Simulation summary

Be3Mn4Si3O12S (P-43n) / vdW-DF-cx / elastic constant C33 155 GPa / elastic constant C44 49.6 GPa / elastic constant C66 49.6 GPa
rock-salt ZrN (Fm-3m) / vdW-DF3-opt2 / elastic constant C33 568 GPa / elastic constant C44 118 GPa / elastic constant C66 118 GPa [expt.: C44 = 138 GPa (rock salt)]
rock-salt YSb (Fm-3m) / LDA / elastic constant C33 176 GPa / elastic constant C44 24.6 GPa / elastic constant C66 24.6 GPa
hcp Tc (P6$_3$/mmc) / BEEF-vdW / elastic constant C33 532 GPa / elastic constant C44 119 GPa / elastic constant C66 124 GPa
YAP (AlYO$_3$) / HSE06+D3 / elastic constant C33 405 GPa / elastic constant C44 154 GPa / elastic constant C66 179 GPa
α-Al$_2$O$_3$ / HSE06 / elastic constant C33 503 GPa / elastic constant C44 149 GPa / elastic constant C66 167 GPa [expt.: C33 = 497 GPa (sapphire, 293 K), C44 = 147 GPa (trigonal, single crystal, 298 K, adiabatic), C66 = 167 GPa (trigonal, single crystal)]
NiSO$_4$·H$_2$O (C2/c) / optB86b-vdW / elastic constant C33 101 GPa / elastic constant C44 38.0 GPa / elastic constant C66 21.5 GPa
rhombohedral Bi (R-3m) / B3LYP / elastic constant C33 7.0 GPa / elastic constant C44 3.8 GPa / elastic constant C66 19.6 GPa [expt.: C33 = 38.2 GPa (single crystal, 295 K), C44 = 11.23 GPa (single crystal, 295 K), C66 = 19.4 GPa (at 290 K, by ultrasonic pulse echo overlap, on a single crystal)]
B2 AlRu (Pm-3m) / r²SCANh / elastic constant C33 360 GPa / elastic constant C44 136 GPa / elastic constant C66 136 GPa
gamma'-MoC (P63/mmc) / r²SCAN+D3 / elastic constant C33 502 GPa / elastic constant C44 160 GPa / elastic constant C66 192 GPa
layered LiCoO2 (R-3m) / B3LYP / elastic constant C33 242 GPa / elastic constant C44 51.9 GPa / elastic constant C66 149 GPa
Ni$_2$LuB$_2$C (I4/mmm) / HSE06+D3 / elastic constant C33 301 GPa / elastic constant C44 69.2 GPa / elastic constant C66 153 GPa [expt.: C33 = 306.8 GPa (77 K, ultrasonic phase method), C44 = 59.7 GPa (77 K, ultrasonic phase method), C66 = 157.1 GPa (77 K, ultrasonic phase method)]
PbMg$_2$ (Fm-3m) / HSEsol / elastic constant C33 82.3 GPa / elastic constant C44 35.4 GPa / elastic constant C66 35.4 GPa [expt.: C44 = 30.9 GPa]
C15 Fe$_2$Zr (Fd-3m) / r²SCAN+D4 / elastic constant C33 233 GPa / elastic constant C44 96.0 GPa / elastic constant C66 96.0 GPa
AlB2-type HfB$_2$ / HSEsol / elastic constant C33 498 GPa / elastic constant C44 292 GPa / elastic constant C66 297 GPa
antigorite m = 17 (Mg$_{48}$Si$_{34}$O$_{147}$H$_{62}$) / PBE / elastic constant C33 182 GPa / elastic constant C44 63.2 GPa / elastic constant C66 15.9 GPa
zircon VGdO$_4$ / HSE06+D3 / elastic constant C33 329 GPa / elastic constant C44 47.6 GPa / elastic constant C66 13.6 GPa
LuMnO3 (P63cm) / optB88-vdW / elastic constant C33 343 GPa / elastic constant C44 95.4 GPa / elastic constant C66 55.1 GPa
skutterudite CoAs3 (Im-3) / vdW-DF-cx / elastic constant C33 266 GPa / elastic constant C44 81.5 GPa / elastic constant C66 81.5 GPa
cyanospinel K$_2$ZnC$_4$N$_4$ / B3LYP / elastic constant C33 25.1 GPa / elastic constant C44 4.4 GPa / elastic constant C66 4.4 GPa
pyrite CoS$_2$ / optB88-vdW / elastic constant C33 212 GPa / elastic constant C44 70.9 GPa / elastic constant C66 70.9 GPa
cubic Laves phase V$_2$Hf / rev-vdW-DF2 / elastic constant C33 158 GPa / elastic constant C44 2.2 GPa / elastic constant C66 2.2 GPa [expt.: C44 = 17 GPa (Laves C15, 200 K)]
GaTi$_2$N (P6$_3$/mmc) / revPBE+D3 / elastic constant C33 324 GPa / elastic constant C44 143 GPa / elastic constant C66 125 GPa
Ru$_4$LaP$_{12}$ (Im-3) / PBE / elastic constant C33 291 GPa / elastic constant C44 103 GPa / elastic constant C66 103 GPa
CoP$_3$ skutterudite / HSE06 / elastic constant C33 350 GPa / elastic constant C44 129 GPa / elastic constant C66 129 GPa
diamond-cubic Ge (Fd-3m) / OFR2 / elastic constant C33 117 GPa / elastic constant C44 66.7 GPa / elastic constant C66 66.7 GPa [expt.: C44 = 66.8 GPa (diamond cubic, single crystal, 298 K, n-type, 45 ohm cm)]
CrLiGe$_2$O$_6$ (P2$_1$/c) / r²SCAN+D3 / elastic constant C33 182 GPa / elastic constant C44 63.7 GPa / elastic constant C66 72.5 GPa
zinc-blende AlAs / r²SCAN+D3 / elastic constant C33 119 GPa / elastic constant C44 58.9 GPa / elastic constant C66 58.9 GPa [expt.: C44 = 57 GPa (zincblende, 298 K)]
wolframite-type WMgO$_4$ (P2/c) / PBEsol / elastic constant C33 280 GPa / elastic constant C44 74.0 GPa / elastic constant C66 44.4 GPa
spinel ZnCr2S4 (Fd-3m) / revTPSS / elastic constant C33 133 GPa / elastic constant C44 45.7 GPa / elastic constant C66 45.7 GPa
zircon-type TmPO$_4$ / PBEsol / elastic constant C33 389 GPa / elastic constant C44 82.4 GPa / elastic constant C66 22.3 GPa [expt.: C44 = 67 GPa (zircon, earlier measurement), C66 = 16 GPa (zircon, earlier measurement)]
K2Hg(CN)4 (Fd-3m) / vdW-DF3-opt2 / elastic constant C33 22.5 GPa / elastic constant C44 1.5 GPa / elastic constant C66 1.5 GPa